According to DFT-PBE, Li2W3O9 [P-3m1] (remark: doubtful: it includes the strain energy of another functional's geometry) has an enthalpy of formation of -2.2 eV/atom.
According to HSE06@PBE, ordered Sn₀.₅Si₀.₅O₂ [P2₁, No. 4] (at 7.5 gigapascals) has a calculated minimum direct energy gap of 4.690 eV.
At the PET-OMat-S (machine-learned potential) level, InNa₂Tl [F4̄3m, No. 216] shows an enthalpy of formation of -0.1 eV/atom.
According to PBE0@PBE, β-germanium nitride has a calculated electronic band gap of 4.5 eV.
According to PET-OMat-S (machine-learned potential), CoGe₂Pd₃Si₂ [Pm, No. 6] has a VRH shear modulus G of 53.41 GPa and a polycrystalline Young's modulus (Hill) of 142.2 GPa.
At the DFT-PBE level, AsGaInN [R3m, No. 160] shows a calculated density of 5.768 g/cm3, an average nearest-neighbor distance ⟨d_NN⟩ of 2.158 Å, a cell parameter a of 3.812 Å, a cell parameter along the c axis of 18.77 Å and a mean N-site bond distance (CN = 4) of 2.209 Å.
At the DFT-PBEsol level, ordered Hf₀.₇₅Zr₀.₂₅O₂ [P4̄2m, No. 111] (-1.2% (001) biaxial strain) shows an E_strained − E_unstrained of 6.403 meV atom⁻¹ and an average in-plane stress (tensile positive) of -7.564 GPa.
According to DFT-r2SCAN, ZrFe2C [Fm-3m] (on the lattice of TiFe2C) has a maximum site-projected spin moment of 0.030 μ_B.
According to DFT-PBEsol, Na3SbO3 [I-43m] (at 9 GPa) has a volume of 13 Å^3/atom.
At the DFT-r2SCAN level, a 2D slab of In₆SSe₅ (uniaxial ε = -1% along the shortest lattice translation) shows an E_strained − E_unstrained of 0.600 meV atom⁻¹ and a σ_2D (uniaxial, tensile positive) of -0.559 N/m.
According to DFT-PBEsol, ordered Hf₀.₅Zr₀.₅C [R3̄m, No. 166] (-1.2% (0001) biaxial strain) has a volume of 12 Å^3/atom.
According to PW91, AuInP₂ [P4̄m2, No. 115] has a volume of 23 Å^3/atom.
According to DFT-PBE, ordered In₀.₂₅Ga₀.₇₅As [P3m1, No. 156] has a calculated density of 5.132 g/cm3, an average nearest-neighbor distance ⟨d_NN⟩ of 2.515 Å, a cell parameter a of 4.131 Å, a cell parameter along the c axis of 27.31 Å and a mean As-site bond distance (CN = 4) of 2.541 Å.
According to DFT-r2SCAN, ordered Ta₀.₄Nb₀.₆C [Immm, No. 71] (remark: doubtful) has an electronic density of states near the Fermi level (within about 0.2 eV) of 0.327 states/eV per atom.
According to PBE+U, Ag4MnAuO5 [Cmcm] has a net magnetic moment μ of 0.0 μB per atom.
At the DFT-PBEsol level, sodium ferrite (NaFeO₂) [C2/m, No. 12] (-1% uniaxial deformation along [001]) shows a net magnetic moment μ of 0.0 μB per atom. In experiments on unstrained NaFeO2 (R-3m), the saturation moment per atom is 1.25 μB (in a saturating field, pulsed-field magnetization to 25 T).